DFT results

Q: What does r2SCAN+rVV10 give for Mg4Sb2O9 (P-3c1)?
A: The calculated minimum direct band gap is 3.81 eV.

Q: What does r²SCAN give for ThCr2Si2-type LaCo2Si2?
A: The elongation of the Wulff polyhedron is 1, the ECS flatness is 1.38, the area-averaged γ of the equilibrium crystal shape (ECS) is 1.51 J m⁻² and the E_f of a 5 nm nanoparticle is -0.453 eV per atom.

Task: estimate the r²SCAN result for Ge2ON2 (Cmc21).
Answer: D_calc 4.55 g/cm³, energy above the lowest-energy combination of other phases 4 meV/atom and crystal binding energy relative to isolated atoms 4.69 eV per atom

Q: What does r2SCAN+rVV10 give for Sr5Bi2Te2S6 (P-3m1)?
A: The shear modulus μ is 25 GPa and the tensile modulus is 62 GPa.

Task: estimate the HSE result for La2Zr2O7 (Fd-3m).
Answer: calculated minimum direct band gap 5.65 eV, D_calc 6.06 g/cm³ and energy above the lowest-energy combination of other phases -54 meV/atom
Measurements on it find a density of 6.05 g/cm³.

Task: estimate the the study of a defect in HSE06 (with r2SCAN's lattice and size correction) result for hydrogen at an interstitial site (H(i)) in beta-aluminum titanate (Cmcm).
Answer: defect acceptor charge transition level (CTL) relative to EV from the HSE06 hybrid functional 4.65 eV, deepest defect level from the nearest band edge (HSE06) 1.26 eV, depth of the hydrogen interstitial donor level below the conduction band edge, from HSE06 1.26 eV and HSE06 formation energy of H_i⁺ at the VBM (H2 gas reference) -2.16 eV

Task: estimate the r²SCAN result for a neutral O vacancy in delafossite YCuO2 (R-3m) (O-rich).
Answer: formation energy E_f 5.58 eV

Task: estimate the the study of doping limits (r2SCAN, against HSE06's band edges) result for Tl2PbZrSe4 (C2/c).
Answer: n-type Fermi-level pinning position below the conduction band edge 0.23 eV and lowest Fermi level attainable by p-type doping, referenced to the VBM -0.46 eV

Task: estimate the HSE result for Cs2CoSiO4 (Cmc21).
Answer: max. atomic moment 2.48 Bohr magnetons, saturation magnetic polarisation Js 0.00 T and energy by which FM order is favored over the best competing order -2 meV per magnetic atom

Task: estimate the r²SCAN result for ThIrSn (P-62m).
Answer: calculated band gap 0.00 eV

Q: What does GGA-PBEsol give for Ti2CuSb3 (P-4m2)?
A: The net magnetization is 0.00 μ_B/atom.

Task: estimate the r²SCAN result for the (1 0 0) surface of DyRh2P2 (P4/nmm).
Answer: vacuum work function 4.22 eV

Q: What does r²SCAN give for the (0 1 1) surface of Sr8Cr7O28(SeO4) (P1) (non-spin-polarized)?
A: The surface energy is 0.39 J m⁻².

Q: What does r²SCAN give for Ag5Se3 (P-1)?
A: The ΔEf is -0.08 eV per atom.

Task: estimate the HSE result for β-silicon nitride.
Answer: V/N 10.4 A^3/atom
Experimentally, it has a volume of 10.40 Å³/atom (295 K, diffraction).

Q: What does r²SCAN give for LaRh3PtB (P6/mmm)?
A: The D_calc is 11.39 g/cm³, the energy above the lowest-energy combination of other phases is -7 meV/atom, the crystal binding energy relative to isolated atoms is 6.05 eV per atom and the DOS at the Fermi level is 0.80 per eV per atom.

Q: What does r²SCAN give for the (0001) surface of Zr2InC MAX phase?
A: The surface energy is 1.74 J m⁻².

Task: estimate the r2SCAN+rVV10 result for TbVO3 (Pnma).
Answer: D_calc 7.68 g/cm³ and energy above the lowest-energy combination of other phases -74 meV/atom

Q: What does HSE give for ZrSnTe4 (Cmc21)?
A: The calculated minimum direct band gap is 0.70 eV.

Q: What does r2SCAN+rVV10 give for SrAg8Ga4 (I4/mmm)?
A: The ΔEf is -0.14 eV per atom.

Task: estimate the r²SCAN result for CsPt (P63/mmc).
Answer: V/N 36.8 A^3/atom

Task: estimate the r2SCAN+U result for Ni8GaSn8O3(BO3)15 (R3).
Answer: V/N 9.6 A^3/atom

Q: What does r2SCAN+rVV10 give for a neutral cadmium vacancy defect (VCd) in HgCd2SeS2 (Cmc21)?
A: The ΔM_tot per vacancy is 0.00 Bohr magnetons.

Task: estimate the r²SCAN result for ThScRh8B8 (P-4m2).
Answer: calculated band gap 0.00 eV

Task: estimate the HSE result for BaCu3S3 (Cmcm).
Answer: net magnetization 0.00 μ_B/atom

Task: estimate the r²SCAN result for VPt (P4/mmm).
Answer: V/N 14.2 A^3/atom
In the lab, VPt (P4/mmm) shows a volume of 14.08 Å³/atom (diffraction).

Task: estimate the r²SCAN result for Ti3ON (C2/m).
Answer: γ (most stable face and termination) 1.55 J m⁻² and Φ (lowest-energy face, lowest-energy termination) 2.93 eV

Task: estimate the r2SCAN+rVV10 result for AgCuCdSiTe4 (I-4).
Answer: calculated band gap 0.94 eV

Task: estimate the r²SCAN result for Sr3ZnTa2O9 (strontium zinc tantalate) (P-3m1).
Answer: V/N 12.9 A^3/atom

Task: estimate the the study of a defect (r2SCAN+rVV10, against HSE06's band edges, with one trapped carrier's self-interaction removed) result for a sodium-for-cadmium substitution (NaCd) in ordered CdSe0.8S0.2 (P3m1).
Answer: defect formation enthalpy at mid-gap EF under the growth conditions most favourable to the defect 0.65 eV

Task: estimate the band alignment in G0W0 (on r2SCAN's bands) result for the (0001) surface of InSiSe3 (R-3).
Answer: ionisation potential of the most stable crystal face from one-shot GW 6.79 eV and one-shot GW electron affinity at the most stable facet 4.91 eV

Task: estimate the r²SCAN result for titanite-type CaAlSiO4F.
Answer: net magnetization 0.00 μ_B/atom